Calculated properties

Boltzmann equation in r²SCAN+U run on SrW2O6 in Pbcn, temperature: 300 finished: r2SCAN+U average phonon linewidth-to-frequency ratio at room temperature = 1.6 %, off-diagonal share of the phonon thermal conductivity at room temperature in an r2SCAN+U BTE calculation = 7.66 %
r²SCAN+rVV10 run on Ca3GeSe4 in R-3m finished: shear modulus G = 38 GPa, elastic modulus (E) = 92 GPa
r²SCAN run on Hf7TiO16 in P-42m finished: E_f = -3.70 eV/atom
r²SCAN run on Ni2BeSi2 in P-3m1 finished: V/N = 11.2 Å3/atom
r²SCAN run on K2PdV2O7 in C2/c finished: V/N = 15.9 Å3/atom
HSE06 run on CoRh3O6 in R3 finished: calculated minimum direct energy gap = 2.55 eV, calculated E_g (with SOC) = 2.46 eV
HSE06 run on Cu2BeGeS4 in I-42m finished: calculated minimum direct energy gap = 1.62 eV
BSE on r²SCAN run on (NF3)(CF4) in P2_1/m finished: linear dichroism in N K-edge XAS = 16.63 Mb, Bethe-Salpeter exciton binding energy E_b of the first N 1s absorption peak = 9.3 eV
r²SCAN run on ZnCrTe2 in I-42d, (102) surface finished: surface energy = 0.34 J/m2
r²SCAN run on β-BiAsO4, temperature: 300 finished: maximum directional lattice thermal conductivity at room temperature from the Boltzmann transport equation with r2SCAN = 2.91 W/(m K), r2SCAN-BTE orientationally averaged lattice thermal conductivity at room temperature in the isotopically pure limit = 2.61 W/(m K), 4-phonon to total scattering rate ratio for heat-carrying modes (phonon BTE, r2SCAN, 300 K) = 8.8 %, thermal-conductivity-weighted median phonon mean free path at room temperature from r2SCAN BTE calculations = 5.1 nm, BTE-calculated LTC along the a axis at room temperature using r2SCAN = 2.91 W/(m K), κ_lat,b (300 K, BTE, r2SCAN) = 2.91 W/(m K)
r²SCAN run on ordered KSn0.25Si1.75As3 in C2/c finished: bulk modulus B = 36 GPa
r²SCAN run on Ba3Ga2N4 in Pnna finished: net magnetic moment μ = 0.00 Bohr magnetons per atom
r²SCANh run on ZnAsP in Pna2_1 finished: V/N = 21.5 Å3/atom
r²SCAN run on HgBr2 in I4/mmm finished: E_f = -0.45 eV/atom; vs measured: HgBr2 (Cmc21): formation enthalpy = -169 kJ/mol (at 298 K)
r²SCAN+U run on BaMn3O4 in Pmmm finished: bulk modulus B = 124 GPa
r²SCAN+U run on SrCu2O3 in Cmmm finished: calculated band gap = 1.53 eV